* ordered Mg$_{0.5}$Hg$_{0.5}$S (R3m), -2.4% uniaxial strain along [11-20]: HSE06@PBE computed minimum vertical band gap 1.724 eV
* Ga$_3$P$_2$As (Cc), -1% biaxial strain in the (001) plane: HSE06@PBE computed minimum vertical band gap 2.351 eV
* AgLi$_3$H$_8$N$_4$ (I$\bar{4}$), on the lattice of NaLi3H8N4: HSE06@PBE computed minimum vertical band gap 3.379 eV
* ordered Cd$_{0.5}$Zn$_{0.5}$Se (P6$_3$mc): vdW-DF-C09 computed minimum vertical band gap 0.806 eV [lab value: Cd0.5Zn0.5Se (alloy, F-43m): band gap 2.1 eV (experimental value quoted from Adachi's 2009 compilation)]
* Ga$_2$AlAs$_3$ (P3m1): HSE06@PBE computed minimum vertical band gap 1.538 eV
* SnC (P63mc), +3% biaxial strain in the (0001) plane: HSE06@PBE computed minimum vertical band gap 1.166 eV
* BaMgTe4 (P21/c), on the lattice of CaMgTe4: PBE0@PBE computed minimum vertical band gap 2.494 eV
* In$_3$P$_2$As (P3m1), -1.5% biaxial strain in the (0001) plane: HSE06 hybrid DFT computed minimum vertical band gap 1.014 eV
* NaNbO3 (R3c), +2.4% biaxial strain in the (0001) plane, other dimensions held: WC computed minimum vertical band gap 2.260 eV [lab value: unstrained NaNbO3 (Pbcm): smallest direct gap 4.45 eV (295 K, spectroscopic ellipsometry)]
* BeY$_3$PS$_4$ (P$\bar{4}$3m), -4.5% biaxial strain in the (001) plane, other dimensions held: DFT (PBEsol) computed minimum vertical band gap 1.473 eV
* Ge$_{11}$Si (P3m1): r2SCAN meta-GGA computed minimum vertical band gap 0.452 eV
* cubic Y$_2$O$_3$: BLYP computed minimum vertical band gap 4.310 eV [lab value: band gap 5.6 eV (cubic)]
* Al$_4$P$_2$AsSb (P$\bar{4}$2m), -3.6% uniaxial strain along [110], other dimensions held: revPBE computed minimum vertical band gap 0.331 eV
* WMoS$_3$Se (P3m1), -2.25% biaxial strain in the (0001) plane, other dimensions held: GW (G0W0 from PBE) (remark: doubtful) computed minimum vertical band gap 1.878 eV
* LaTaO$_4$ (P2/c): r2SCAN meta-GGA computed minimum vertical band gap 4.622 eV
* Ge$_4$SSe$_2$Te (Pm), +2.25% shear strain between [100] and [010]: DFT-LDA computed minimum vertical band gap 0.612 eV